First-principles data

Task: estimate the LAK result for Ag3Sn4 intermetallic in P-3m1, no. 164 (remark: doubtful: it includes the strain energy of another functional's geometry).
Answer: formation energy 0.34 eV per atom

Task: estimate the AM05 result for magnesium zinc molybdenum nitride (MgZnMo2N4) in P-3m1, no. 164.
Answer: theoretical E_gap 0.67 eV

Q: What does GGA-PBEsol give for VZn3 in P63/mmc?
A: The theoretical E_gap is 0.00 eV.

Q: What does PBEsol+D3(BJ) give for C6H9BrN2Se2 in C2/c, no. 15 (fixed C6H9BrN2S2 cell) (remark: doubtful)?
A: The harmonic mean of the directional hole effective masses is 2.662 m_0.

Task: estimate the LDA result for C4H12Br6O4Ta2 in P-1, no. 2.
Answer: theoretical E_gap 2.46 eV

Q: What does PET-MAD-S 1.6+D3(BJ) (machine-learned potential) give for C28H20N2O2S2 in P2_1/c, no. 14 (under an applied pressure of 2 GPa) (remark: without LO-TO splitting)?
A: The highest phonon wavenumber at q = 0 (without LO–TO splitting) is 3256 1/cm.

Q: What does PBEsol+U give for cesium neptunium chloride (Cs2NpCl6) in Fm-3m, no. 225?
A: The highest spin moment of any atom is 3.316 μ_B.

Task: estimate the r²SCAN result for Hf4CoGa intermetallic in P4/mcc, no. 124.
Answer: formation energy -0.33 eV per atom

Measurements on unstrained Co (Fm-3m) find a volume of 11.17 Å³/atom (diffraction).
Q: What does PET-OMat-S (machine-learned potential) give for Co in P4132 (-4.5% biaxial strain in the (110) plane)?
A: The V/N is 10.4 Å³/atom.

Q: What does GGA-PBEsol give for calcium mercury selenide (Ca4HgSe5) in R-3m, no. 166?
A: The formation energy is -1.62 eV per atom.

Task: estimate the rev-vdW-DF2 result for O in I4/mmm, no. 139 (at 4 GPa, starting from the Fmmm structure) (remark: doubtful: the cell's symmetry or starting geometry may have kept it from a lower structure).
Answer: density of electronic states g(E) within roughly 0.2 eV on either side of the Fermi level 0.380 states/eV per atom, mean magnitude of the group velocity on the Fermi surface 5.655 10⁵ m/s and enthalpy difference with respect to the I4/mmm structure 0.030 meV per atom

Task: estimate the LDA result for magnesium scandium aluminum telluride (MgScAlTe4) in I-4, no. 82 (under uniaxial strain of -1% in the [110] direction).
Answer: theoretical direct band gap 1.503 eV

Task: estimate the LDA result for Ag2HgS2Se2Sn in Fmm2, no. 42 (remark: doubtful).
Answer: 589 nm extinction coefficient 0.998

Q: What does r2SCAN+SOC give for La4Y2Si3Se3 in C2/m?
A: The density of electronic states g(E) within roughly 0.4 eV on either side of the Fermi level is 0.346 states/eV per atom.

Task: estimate the r²SCAN result for HfPtMn intermetallic in I4mm, no. 107.
Answer: theoretical E_gap 0.00 eV

Q: What does HSE give for Sc3Zn2In intermetallic in P4/mmm, no. 123?
A: The density of electronic states g(E) within roughly 0.2 eV on either side of the Fermi level is 0.398 states/eV per atom.

Q: What does r²SCAN give for Mg3SeSnTe3 in R3m, no. 160?
A: The formation energy is -0.86 eV per atom.

Q: What does r²SCAN give for YTiPt6 intermetallic in P4/mmm, no. 123 (shear strain of +1.12% between the [110] and [001] directions)?
A: The average nearest-neighbor distance is 2.759 Å, the shortest Y–neighbor distance in the first coordination shell is 2.838 Å and the d_max from Y to its first coordination shell is 2.940 Å.

Task: estimate the HSE result for zinc cadmium tin oxide (Zn2CdSnO4) in Imm2, no. 44.
Answer: electron effective mass m* 0.68 m_0

Task: estimate the MACE-MPA-0 (machine-learned potential) result for CHf6Sb in R-3, no. 148.
Answer: K0 126 GPa

Task: estimate the r²SCAN result for Ge3Mg4Se5Te2 in R3m, no. 160.
Answer: harmonic mean of the directional hole effective masses 0.642 m_0

Q: What does SOGGA11 give for barium gold germanide (BaAuGe3) in I4mm, no. 107?
A: The formation energy is -0.57 eV per atom.

Q: What does HSE06+D3(BJ) give for C7H5Cl2NO2 in P-1, no. 2?
A: The theoretical E_gap is 3.73 eV.

Q: What does r²SCAN give for CuInSn in P42/mmc?
A: The density of electronic states g(E) within roughly 0.4 eV on either side of the Fermi level is 0.319 states/eV per atom.